Calculated properties

We ran DFT (PBEsol) on Ba2Sc5Al3O2 (No. 139) and found that its V/N is 21.8 A^3/atom.

We ran r2SCAN meta-GGA on PtInSn (No. 216) and found that its bulk modulus B is 108 GPa.

We ran r2SCAN, without spin-orbit coupling, averaged at 300 K, over all directions on Ag20Bi3RuF32 (No. 82) and found that its mean hole effective mass m_h* is 29.11 mₑ.

We ran r2SCAN meta-GGA on CsTa3TeSe2S3 (No. 38) and found that its formation energy from the elements is -1.15 eV per atom.

When Ag24Cd7O32 (I23) is calculated with r2SCAN meta-GGA, the bulk modulus B is 136 GPa.

When the YHfAu6(001) surface (No. 99) is calculated with r2SCAN meta-GGA, the surface energy is 1.04 J m⁻².

We ran r2SCAN+D4 on germanium ditelluride (No. 186) and found that its magnetization M is 0.00 Bohr magnetons per atom.

We ran r2SCAN meta-GGA on the Lu3AlO6(110) surface (No. 36) and found that its E_vac − E_VBM is 5.55 eV.

When InTe3 (Cmcm) is calculated with r2SCAN+rVV10, the density ρ is 6.73 g/cm3, the energy relative to the most stable decomposition products is 79 meV/atom, the cohesive energy per atom is 2.73 eV per atom and the D(E_F) is 0.35 per eV per atom.

When Ni2TaGa (No. 225) is calculated with r2SCAN meta-GGA, the magnetization M is 0.00 Bohr magnetons per atom.

When Zn2SnO4 (P4122) is calculated with r2SCAN meta-GGA, the r2SCAN high-frequency relative permittivity is 4.09. In experiments on Zn2SnO4 (Fd-3m), the electronic permittivity is 4.06 (film, optical reflectance).

We ran HSE06 hybrid DFT on Ba3Cd4O7 (No. 12) and found that its computed minimum direct band gap is 2.51 eV and its computed band gap in the presence of spin-orbit coupling is 1.94 eV.

When vanadium pentoxide (No. 85) is calculated with r2SCAN+rVV10 (remark: no self-trapped carrier was found), the energy gain on self-trapping of an excess electron is 0.00 eV.

When ordered K0.5Na0.5BiSe2 (No. 10) is calculated with r2SCAN+rVV10, the bulk modulus B is 39 GPa.

When MoZn4In8Sn3Sb16 (No. 115) is calculated with r2SCAN+rVV10, the V/N is 32.5 A^3/atom.

When Al2Si2O7 (Pnma) is calculated with r2SCAN meta-GGA, the magnetization M is 0.00 Bohr magnetons per atom.

When the hexagonal dicobalt germanide(0001) surface (differently terminated) is calculated with r2SCAN meta-GGA (remark: perhaps lowered by a distortion), the surface energy is 1.18 J m⁻².

When the La3AlO6(121) surface (No. 62) is calculated with r2SCAN meta-GGA, the E_vac − E_VBM is 5.07 eV.

When Ba2Mg2As2S (No. 166) is calculated with G0W0 from r2SCAN (with r2SCAN's spin-orbit coupling added), the computed G0W0+SOC direct band gap is 2.75 eV and the computed difference between the direct and fundamental band gaps (G0W0+SOC) is 0.57 eV.

When In4SbSe3 (No. 139) is calculated with r2SCAN+rVV10, the density ρ is 6.69 g/cm3, the energy relative to the most stable decomposition products is 63 meV/atom, the cohesive energy per atom is 3.16 eV per atom and the D(E_F) is 0.34 per eV per atom.

We ran r2SCAN meta-GGA on Ta12Nb12Sn7C12 (P-6m2) (remark: with spin-orbit coupling) and found that its energy relative to the most stable decomposition products is 32 meV/atom.

We ran HSE06 hybrid DFT on CaAsOF5 (No. 1) and found that its computed band gap is 5.73 eV.

When In3O4F (No. 147) is calculated with optB86b-vdW, the sliding energy barrier is 3.51 meV/Å^2 and the interlayer sliding barrier (at the harder gap if there are two) is 3.51 meV/Å^2.

We ran DD-RSH-CAM with spin-orbit coupling on Ca7Cd4Sb4Te5 (No. 166) and found that its computed band gap is 1.37 eV.

We ran HSE06 hybrid DFT on Cs2La2Ta3NbO14 (Cmm2) and found that its V/N is 15.8 A^3/atom.

When Bi3Sb2I5F10 (P-1) is calculated with r2SCAN+D4, the formation energy from the elements is -1.83 eV per atom.

When the ordered Hg0.5Cd0.25Zn0.25S(140) surface (No. 17) is calculated with r2SCAN meta-GGA, the surface energy is 0.36 J m⁻².

When cadmium (No. 194) is calculated with r2SCAN+rVV10, the V/N is 21.3 A^3/atom.

We ran r2SCAN+rVV10 on the cesium oxalate(100) surface (No. 14) and found that its surface energy is 0.32 J m⁻².

When Ni3(O2)4 (No. 148) is calculated with r2SCAN meta-GGA, the bulk modulus B is 145 GPa.

When KSr2HfTi2ON5 (No. 129) is calculated with r2SCAN meta-GGA, the bulk modulus B is 109 GPa.

We ran r2SCAN+rVV10 on NaAgSiS3 (No. 4) (without spin polarization) and found that its V/N is 21.4 A^3/atom.